tetragonal Rh₂USi₂ [No. 139]
functional: DFT-r2SCAN
average volume per atom: 16.4 Å^3/atom
experimental value: volume 16.10 Å³/atom (diffraction)

trigonal SnInO₃ [No. 162]
functional: DFT-PBEsol
Debye temperature (elastic): 296.9 K